Compound  Symmetry  Case  Method  Remark  Result  experimental value
tungsten(IV) selenide  -  V$_{\mathrm{Se}}^{0}$ center in a sheet, supercell of 36 atoms  GGA-PBE  -  out-of-plane distance between the outermost atoms 3.543 angstrom; mean radial displacement of the defect's first coordination shell (positive outward) -0.054 angstrom; maximum host-atom displacement 0.158 angstrom  -
orthorhombic TiRuO$_{4}$ (titanium ruthenium oxide)  Cmmm  -  GGA-PBEsol  -  formation enthalpy -2.06 eV atom⁻¹  -
wurtzite magnesium selenide (11$\bar{2}$0)  -  6.3-Å-thick slab  PET-OMat-S (machine-learned potential)  -  γ$_{surf}$ 0.43 J/m²  -
tetragonal Pb$_{3}$SSe$_{2}$  I4/mmm  P$_{\mathrm{Se}}$ center, on 1 of 10 sublattice sites  vdW-DF-C09  doubtful: it includes the strain energy of another functional's geometry  ΔE$_{sub}$ 1.92 eV  -
BaNi2AsP  I4mm  (100) surface, 7.9 Å film  SevenNet-l3i5 (machine-learned potential)  -  γ$_{surf}$ 0.66 J/m²  -
trigonal In$_{2}$SeS  P$\bar{3}$m1  two-dimensional (2D) nanosheet, 2-layer slab  HSE06@PBE  -  valence band maximum below the vacuum level 6.21 eV  -
Ga2AlP3  I-4m2  -  GGA-PBEsol  -  mean atomic volume 20.2 Å^3/atom  -
tetragonal potassium tetrafluorogallate (100)  I$\bar{4}$m2  7.4-Å-thick slab  LAK  doubtful: the result may owe much to the strain of another method's geometry  theoretical band gap 5.85 eV  -
triclinic Hf$_{4}$AgZnAlGa$_{5}$  P$\bar{1}$  -  GGA-PBE  -  density of electronic states g(E) within roughly 0.4 eV on either side of the Fermi level 0.516 states/eV per atom; mixing enthalpy with respect to C2/m Hf$_{4}$AgZnAl$_{6}$ and C2/m Hf$_{4}$AgZnGa$_{6}$ -3.792 meV atom⁻¹  -
orthorhombic MgCd$_{2}$ZnS$_{4}$ (magnesium cadmium zinc sulfide)  Amm2  -  GGA-PBE  -  mass density 3.690 g/cc; mean distance to the closest neighbouring atom 2.436 angstrom; lattice parameter a 4.075 angstrom; b 10.15 angstrom; lattice parameter c 9.632 angstrom; mean separation ⟨d⟩ between sulfur and its 2 closest neighbors 2.424 angstrom  -
monoclinic YInGa$_{3}$Al$_{3}$N$_{8}$  Pm  -  optB88-vdW  doubtful  direction-averaged hole mass m$_{h}$ (harmonic mean) 1.157 m₀  -
alpha-quartz SiO2  P3221  neutral Li interstitial, 27-atom cell  GGA-PBEsol  -  maximum host-atom displacement 0.174 angstrom  -
trigonal Cd$_{2}$SeTe  P3m1  -  HSEsol  -  theoretical minimum vertical band gap 0.906 eV  -
orthorhombic MnCoSi (010)  Pnma  3.6-Å-thick slab  PET-OMat-S (machine-learned potential)  -  γ$_{surf}$ 2.23 J/m²  -
rhombohedral NbSSe  R3m  two-dimensional (2D) nanosheet, 1-layer slab  PBE+D3(BJ)  -  mean distance to the closest neighbouring atom 2.510 angstrom; out-of-plane distance between the outermost atoms 3.241 angstrom; lattice parameter a 3.371 angstrom  -
tetragonal LaNi$_{2}$Ge$_{2}$ (lanthanum nickel germanide)  I4/mmm  (100) surface, 6.2-Å-thick slab  PET-MAD-S 1.6 (machine-learned potential)  -  γ$_{surf}$ 1.37 J/m²  -
PbCdSeTe  R3m  Au substituting for Cd, under -0.5% of biaxial strain in the (0001) plane, 14.3% Au  GGA-PBE  -  lattice parameter a 4.331 angstrom; lattice parameter c 21.46 angstrom; ⟨d⟩ from the doped site to its 6 NNs 2.930 angstrom; atomic volume change ΔΩ/Ω$_{0}$ -0.010 %  -
orthorhombic aluminum trihydride  Pnnm  -  HSE06+D3(BJ)  -  theoretical band gap 4.29 eV  AlH3 (R-3c): optical gap 3.72 eV (powder, UV-vis diffuse reflectance absorption edge)
half-Heusler TiPtGe  F-43m  Ir substituting for Pt, 1 in 8  PET-OMat-S (machine-learned potential)  -  ΔE$_{sub}$ 0.32 eV  -
orthorhombic chromium tetraboride (110)  Immm  9.7-Å-thick slab  LDA  doubtful: it includes the strain energy of another functional's geometry  γ$_{surf}$ 3.01 J/m²  -
monoclinic WMoS$_{2}$Te$_{2}$  Cm  two-dimensional (2D) nanosheet, 2-layer slab  r2SCAN+D3(BJ)  -  valence band maximum below the vacuum level 5.15 eV  -
hexagonal hafnium diboride (11$\bar{2}$0)  -  10.9-Å-thick slab  PET-OMAD-S (machine-learned potential)  -  γ$_{surf}$ 3.43 J/m²  -
InGaAs$_{2}$ (indium gallium arsenide)  -  thin (100)-oriented layer, t$_{film}$ ≈ 12 Å, surface ∥ parent {11-20}_hex, N replacing the outermost As  GGA-PBEsol  -  mean distance to the closest neighbouring atom 2.313 angstrom; out-of-plane distance between the outermost atoms 10.34 angstrom; nearest-neighbor distance between a substituted site and the rest of the film 1.849 angstrom  -
tetragonal Nb$_{5}$Ge$_{3}$ (niobium germanide)  I4/mcm  -  GGA-PBE  -  lattice parameter a 6.702 angstrom; lattice parameter c 12.06 angstrom  a = 10.165, c = 5.135 Å (tetragonal, X-ray diffraction)